Simulation summary

According to phonons alone in r2SCAN, at 300 K, Zr3Tc2Pd (space group P4/mmm) has a r2SCAN electron mean free path at 300 K, including any spin-orbit correction of 18.0 nm and a resistivity due to electron-phonon scattering at 300 K of 10.27 μΩ-cm.
At the DD-r2SCANH with spin-orbit coupling level, defect chalcopyrite HgIn2Te4 shows a theoretical VBM–CBM gap of 1.1 eV. In the lab, it shows a band gap of 0.86 eV.
At the r2SCANh level, CdAlSbTe (space group Pca21) shows an ε∞ of 8.24, a frequency of the lowest-lying optic mode at the zone centre of 36 cm⁻¹ and a wavenumber of the highest vibrational mode at the Brillouin zone center with TO–LO splitting of 331 cm⁻¹.
According to r2SCAN, Mn3AlC (space group Pm-3m) has a formation energy from the elements of -0.2 eV per atom.